Crystal, Space group, System, expt., Theory, Remark, Result
ZnCN2 (zinc cyanamide), #12, -, -, r²SCAN, -, "κ_l,avg (300 K) 5.831 W/m-K; lattice thermal conductivity (κ_xx + κ_yy + κ_zz)/3 at room temperature with one isotope per element 5.868 W/m-K"
cubic strontium fluoride, #225, +3% shear strain between [001] and [110], "unstrained SrF2 (cubic, Fm-3m): thermal conductivity = 8.3 W/(m K) (single crystal, 300 K)", PET-MAD-S 1.6 (machine-learned potential), -, "κ_l,avg (300 K) 8.218 W/m-K; lattice thermal conductivity (κ_xx + κ_yy + κ_zz)/3 at room temperature with one isotope per element 8.229 W/m-K"
zinc blende ZnO, -, +1.5% uniaxial strain along [001], "unstrained ZnO (P63mc): thermal conductivity = 60 W/(m K) (ceramic, 298 K, 0.5% porosity), thermal conductivity = 55 W/(m K) (along c, 295 K, time-domain thermoreflectance); unstrained ZnO (wurtzite, P63mc): thermal conductivity = 60 W/(m K) (in the basal plane)", r²SCAN, -, "κ_l,avg (300 K) 54.18 W/m-K; lattice thermal conductivity perpendicular to the c axis at room temperature 52.92 W/m-K; κ_L along the c axis at room temperature 56.69 W/m-K; lattice thermal conductivity (κ_xx + κ_yy + κ_zz)/3 at room temperature with one isotope per element 60.74 W/m-K"
LiIn2AsS2, #119, -, -, r²SCAN, -, "κ_l,avg (300 K) 12.08 W/m-K; lattice thermal conductivity perpendicular to the c axis at room temperature 15.09 W/m-K; lattice thermal conductivity (κ_xx + κ_yy + κ_zz)/3 at room temperature with one isotope per element 12.14 W/m-K"
Ag2SiSe2Te, #36, -, -, r²SCAN, doubtful, "κ_l,avg (300 K) 0.492 W/m-K; lattice thermal conductivity (κ_xx + κ_yy + κ_zz)/3 at room temperature with one isotope per element 0.496 W/m-K"
wurtzite AlSb, P63mc, -2.25% biaxial strain in the (0001) plane, "AlSb (F-43m): thermal conductivity = 60 W/(m K) (298 K, undoped); unstrained AlSb (F-43m): thermal conductivity = 56 W/(m K) (300 K); unstrained AlSb (zincblende, F-43m): thermal conductivity = 57 W/(m K) (298 K)", PET-MAD-S 1.6 (machine-learned potential), -, "κ_l,avg (300 K) 38.63 W/m-K; lattice thermal conductivity perpendicular to the c axis at room temperature 37.14 W/m-K; κ_L along the c axis at room temperature 41.61 W/m-K; lattice thermal conductivity (κ_xx + κ_yy + κ_zz)/3 at room temperature with one isotope per element 39.47 W/m-K"
zinc-blende CdTe, F-43m, +1% biaxial strain in the (110) plane, unstrained CdTe (F-43m): thermal conductivity = 6.28 W/(m K), PET-OMAD-S+D3(BJ) (machine-learned potential), -, "κ_l,avg (300 K) 6.339 W/m-K; lattice thermal conductivity (κ_xx + κ_yy + κ_zz)/3 at room temperature with one isotope per element 6.506 W/m-K"
ordered chalcopyrite zinc tin phosphide, -, -3% uniaxial strain along [110], "unstrained ZnSnP2 (I-42d): thermal conductivity = 4.2 W/(m K) (polycrystal, 300 K, flash thermal diffusivity)", PET-OMat-S (machine-learned potential), -, "κ_l,avg (300 K) 35.66 W/m-K; lattice thermal conductivity perpendicular to the c axis at room temperature 34.62 W/m-K; κ_L along the c axis at room temperature 37.75 W/m-K; lattice thermal conductivity (κ_xx + κ_yy + κ_zz)/3 at room temperature with one isotope per element 40.80 W/m-K"
2H-silicon carbide, #186, -, "SiC (4H, P63mc): thermal conductivity = 345 W/(m K) (single crystal, along c, 300 K, semi-insulating); SiC (6H, P63mc): thermal conductivity = 4.9 W/(cm K) (in the basal plane, 298 K); SiC (hexagonal (listed as wurtzite), P63mc): thermal conductivity = 4.9 W/(cm K)", PET-MAD-S 1.6 (machine-learned potential), -, "κ_l,avg (300 K) 436.8 W/m-K; lattice thermal conductivity perpendicular to the c axis at room temperature 455.1 W/m-K; κ_L along the c axis at room temperature 400.2 W/m-K; lattice thermal conductivity (κ_xx + κ_yy + κ_zz)/3 at room temperature with one isotope per element 480.8 W/m-K"
scandium gallium aluminum nitride (ScGaAl2N4), #65, +1% biaxial strain in the (100) plane, -, r²SCAN, -, "κ_l,avg (300 K) 11.06 W/m-K; lattice thermal conductivity (κ_xx + κ_yy + κ_zz)/3 at room temperature with one isotope per element 11.10 W/m-K"
rhombohedral lanthanum aluminum oxide, #167, +2.4% uniaxial strain along [1-100], "unstrained LaAlO3 (R-3c): thermal conductivity = 0.32 W/(cm K) (single crystal, substrate at superconducting YBCO bolometer operating temperature)", PET-OMat-S (machine-learned potential), -, "κ_l,avg (300 K) 6.430 W/m-K; lattice thermal conductivity perpendicular to the c axis at room temperature 6.076 W/m-K; κ_L along the c axis at room temperature 7.139 W/m-K; lattice thermal conductivity (κ_xx + κ_yy + κ_zz)/3 at room temperature with one isotope per element 6.434 W/m-K"
InAl3Sb4, Pmm2, -, -, PET-OMAD-S+D3(BJ) (machine-learned potential), -, "κ_l,avg (300 K) 12.15 W/m-K; lattice thermal conductivity (κ_xx + κ_yy + κ_zz)/3 at room temperature with one isotope per element 12.23 W/m-K"
Ga4B3Sb7, #160, -, -, PBEsol, "doubtful; metallic, and in good metals electrons carry most of the heat; the lattice part leaves out scattering by electrons, so may be too high", "κ_l,avg (300 K) 20.67 W/m-K; lattice thermal conductivity perpendicular to the c axis at room temperature 23.52 W/m-K; lattice thermal conductivity (κ_xx + κ_yy + κ_zz)/3 at room temperature with one isotope per element 21.37 W/m-K"
fluorite-type SrCl2, Fm-3m, -, "thermal conductivity = 2.11 W/(m K) (ceramic, 300 K, hot-pressed, impure, corrected for 3 vol% TiO2 opacifier)", r²SCAN, -, "κ_l,avg (300 K) 2.915 W/m-K; lattice thermal conductivity (κ_xx + κ_yy + κ_zz)/3 at room temperature with one isotope per element 2.938 W/m-K"
cadmium zinc telluride (Cd3ZnTe4), #215, -, -, PET-MAD-S 1.6 (machine-learned potential), -, "κ_l,avg (300 K) 4.788 W/m-K; lattice thermal conductivity (κ_xx + κ_yy + κ_zz)/3 at room temperature with one isotope per element 4.858 W/m-K"
GeSi5, #44, at 2 GPa, -, PET-OMAD-S (machine-learned potential), -, "κ_l,avg (300 K) 45.84 W/m-K; lattice thermal conductivity (κ_xx + κ_yy + κ_zz)/3 at room temperature with one isotope per element 49.50 W/m-K"
scandium aluminum nitride (ScAlN2), #156, -1.6% biaxial strain in the (0001) plane, -, PET-OMAD-S (machine-learned potential), -, "κ_l,avg (300 K) 66.12 W/m-K; lattice thermal conductivity perpendicular to the c axis at room temperature 79.64 W/m-K; κ_L along the c axis at room temperature 39.08 W/m-K; lattice thermal conductivity (κ_xx + κ_yy + κ_zz)/3 at room temperature with one isotope per element 66.17 W/m-K"
beryllium mercury telluride (BeHg3Te4), #215, -, -, PET-MAD-S 1.6 (machine-learned potential), -, "κ_l,avg (300 K) 1.394 W/m-K; lattice thermal conductivity (κ_xx + κ_yy + κ_zz)/3 at room temperature with one isotope per element 1.401 W/m-K"
magnesium aluminum oxide spinel, #227, -3% uniaxial strain along [111], "unstrained MgAl2O4 (Fd-3m): thermal conductivity = 15 W/(m K) (ceramic); unstrained MgAl2O4 (spinel, Fd-3m): thermal conductivity = 0.15 W/(cm K) (single crystal, 298 K)", PET-OMat-S (machine-learned potential), -, "κ_l,avg (300 K) 32.40 W/m-K; lattice thermal conductivity perpendicular to the c axis at room temperature 31.49 W/m-K; κ_L along the c axis at room temperature 34.22 W/m-K; lattice thermal conductivity (κ_xx + κ_yy + κ_zz)/3 at room temperature with one isotope per element 32.81 W/m-K"
TiGeO4, #119, -, -, PET-OMAD-S (machine-learned potential), -, "κ_l,avg (300 K) 17.34 W/m-K; lattice thermal conductivity perpendicular to the c axis at room temperature 19.48 W/m-K; κ_L along the c axis at room temperature 13.07 W/m-K; lattice thermal conductivity (κ_xx + κ_yy + κ_zz)/3 at room temperature with one isotope per element 17.60 W/m-K"
LiTiPdGa intermetallic, #216, -, -, r²SCAN, -, "κ_l,avg (300 K) 15.97 W/m-K; lattice thermal conductivity (κ_xx + κ_yy + κ_zz)/3 at room temperature with one isotope per element 16.96 W/m-K"
MgCdSe2, Pmc21, -, -, PET-OMAD-S (machine-learned potential), -, "κ_l,avg (300 K) 4.381 W/m-K; lattice thermal conductivity (κ_xx + κ_yy + κ_zz)/3 at room temperature with one isotope per element 4.483 W/m-K"
magnesium zinc oxide (Mg5ZnO6), #187, +2% biaxial strain in the (11-20) plane, -, PET-OMAD-S (machine-learned potential), -, "κ_l,avg (300 K) 19.33 W/m-K; lattice thermal conductivity perpendicular to the c axis at room temperature 18.57 W/m-K; κ_L along the c axis at room temperature 20.85 W/m-K; lattice thermal conductivity (κ_xx + κ_yy + κ_zz)/3 at room temperature with one isotope per element 20.02 W/m-K"
GaAl2Sb3, P3m1, at 6 GPa, -, PET-OMAD-S (machine-learned potential), -, "κ_l,avg (300 K) 17.33 W/m-K; lattice thermal conductivity perpendicular to the c axis at room temperature 18.73 W/m-K; κ_L along the c axis at room temperature 14.52 W/m-K; lattice thermal conductivity (κ_xx + κ_yy + κ_zz)/3 at room temperature with one isotope per element 17.59 W/m-K"
rock-salt MgSe, Fm-3m, +5.4% shear strain between [110] and [001], -, r²SCAN, -, "κ_l,avg (300 K) 9.365 W/m-K; lattice thermal conductivity (κ_xx + κ_yy + κ_zz)/3 at room temperature with one isotope per element 9.669 W/m-K"
Mg2SSe, #166, -, -, PBEsol, doubtful, "κ_l,avg (300 K) 5.577 W/m-K; lattice thermal conductivity perpendicular to the c axis at room temperature 5.526 W/m-K; κ_L along the c axis at room temperature 5.680 W/m-K; lattice thermal conductivity (κ_xx + κ_yy + κ_zz)/3 at room temperature with one isotope per element 5.745 W/m-K"
ScAlCO, P63mc, -, -, PET-MAD-S 1.6 (machine-learned potential), -, "κ_l,avg (300 K) 25.16 W/m-K; lattice thermal conductivity perpendicular to the c axis at room temperature 26.82 W/m-K; κ_L along the c axis at room temperature 21.85 W/m-K; lattice thermal conductivity (κ_xx + κ_yy + κ_zz)/3 at room temperature with one isotope per element 25.18 W/m-K"
silver copper aluminum sulfide (AgCuAl2S4), #82, -, -, r²SCAN, doubtful, "κ_l,avg (300 K) 2.265 W/m-K; κ_L along the c axis at room temperature 2.178 W/m-K; lattice thermal conductivity (κ_xx + κ_yy + κ_zz)/3 at room temperature with one isotope per element 2.273 W/m-K"
gallium aluminum phosphide (Ga5AlP6), #156, -, -, PET-OMAD-S+D3(BJ) (machine-learned potential), -, "κ_l,avg (300 K) 53.74 W/m-K; lattice thermal conductivity perpendicular to the c axis at room temperature 59.64 W/m-K; κ_L along the c axis at room temperature 41.94 W/m-K; lattice thermal conductivity (κ_xx + κ_yy + κ_zz)/3 at room temperature with one isotope per element 56.44 W/m-K"
tin silicide (SnSi2), #119, at 4 GPa, -, PET-OMAD-S (machine-learned potential), -, "κ_l,avg (300 K) 22.08 W/m-K; lattice thermal conductivity perpendicular to the c axis at room temperature 25.58 W/m-K; lattice thermal conductivity (κ_xx + κ_yy + κ_zz)/3 at room temperature with one isotope per element 23.82 W/m-K"
B3 beryllium selenide, -, -1.5% biaxial strain in the (001) plane, -, PBEsol, -, "κ_l,avg (300 K) 116.1 W/m-K; lattice thermal conductivity perpendicular to the c axis at room temperature 115.3 W/m-K; κ_L along the c axis at room temperature 117.7 W/m-K; lattice thermal conductivity (κ_xx + κ_yy + κ_zz)/3 at room temperature with one isotope per element 282.7 W/m-K"
YVO4, I41/amd, -, "thermal conductivity = 12.1 W/(m K) (along c, 295 K, quasi-one-dimensional flash method), thermal conductivity = 8.9 W/(m K) (in the basal plane, 295 K, quasi-one-dimensional flash method)", PET-OMat-S (machine-learned potential), -, "κ_l,avg (300 K) 7.012 W/m-K; lattice thermal conductivity perpendicular to the c axis at room temperature 5.860 W/m-K; κ_L along the c axis at room temperature 9.316 W/m-K; lattice thermal conductivity (κ_xx + κ_yy + κ_zz)/3 at room temperature with one isotope per element 7.024 W/m-K"